Calculated properties

r²SCAN run on MnP-type nickel monosilicide finished: length of lattice vector a = 5.140 angstrom, unit cell dimension b = 3.315 angstrom, c lattice constant = 5.588 angstrom, density ρ = 6.054 g/cm³, mean nearest-neighbour (NN) spacing = 2.265 angstrom, average distance from Ni to its 10 nearest neighbors = 2.470 angstrom [experimental value: a = 5.175, b = 3.332, c = 5.609 Å (diffraction, on the paper's own axes), density 5.97 g/cm³ (orthorhombic, calculated from X-ray lattice constants)]
LDA run on Cd2Zn3S3Se2 (space group R3m), (11-20) surface, 8.0 Å film finished: E_vac − E_CBM = 4.3 eV
LDA run on tetragonal Ir4CuAl5 (space group P4/mmm) finished: density of states within about 0.4 eV of the Fermi energy = 0.246 states/eV per atom
HSE run on tetragonal Ga2SiSe (space group I-42d) finished: effective mass of electrons = 0.19 m_e
r²SCAN+D3(BJ) run on monoclinic ordered Ta0.5Nb0.5S2 (space group C2/m) finished: average distance from Ta to its 6 nearest neighbors = 2.465 angstrom, average distance from Nb to its 6 nearest neighbors = 2.473 angstrom
GGA-PBEsol run on 2H-elemental silver finished: density of states within about 0.4 eV of the Fermi energy = 0.289 states/eV per atom
GGA-PBEsol run on diiron carbide (Fe2C), (010) film, approx. thickness 10 Å, Ni instead of the outermost Fe finished: magnetization M = 0.8 μB per atom
LDA run on Ag2HgSnS3Te (space group Cm), neutral Te vacancy, 32-atom cell, from the pure elements (remark: doubtful: it includes the strain energy of another functional's geometry) finished: formation energy E_f = 1.1 eV